Simulation summary

## Cu2 In1 Mn1 (Fm$\bar{3}$m, cubic)
MS2 results
cell volume per atom: 14.4 Å³ per atom
experimental value: volume = 14.80 Å³/atom (diffraction)

## B6 Ba1 (Pm$\bar{3}$m, cubic)
r2SCANh results
elastic stiffness constant C$_{33}$: 403 GPa
elastic stiffness constant C$_{44}$: 117 GPa
elastic stiffness constant C$_{66}$: 117 GPa

## brunogeierite (Fe$_{2}$GeO$_{4}$)
BLYP results
cell volume per atom: 11.1 Å³ per atom
experimental value: volume = 10.63 Å³/atom (diffraction)

## hcp Tb (P63/mmc)
LAK results
lattice parameter a: 3.683 angstrom
cell length c: 5.945 angstrom
experimental value: a = 3.605, c = 5.697 Å (α, hcp, 298 K)

## A15 Nb3Al (Pm-3n)
HSE06+D3 results
formation energy from the elements: -0.23 eV per atom
experimental value: formation enthalpy = -77 kJ/mol (powder, 298 K, Knudsen effusion vapour pressure)

## I3 K1 O13 V2 (Ima2, orthorhombic), on the r2SCAN structure
HSE06 with spin-orbit coupling results
calculated electronic band gap: 2.80 eV

## perovskite KNiF$_{3}$
vdW-DF3-opt2 results
elastic stiffness constant C$_{33}$: 162 GPa
elastic stiffness constant C$_{44}$: 35.4 GPa
elastic stiffness constant C$_{66}$: 35.4 GPa

## cubic AlP
AM05 results
modulus of elasticity in shear (isotropic): 46.4 GPa
E$_{iso}$: 118 GPa
aggregate Poisson's ratio: 0.269
elastic stiffness constant C$_{11}$: 127 GPa
elastic stiffness constant C$_{12}$: 64.1 GPa
elastic stiffness constant C$_{13}$: 64.1 GPa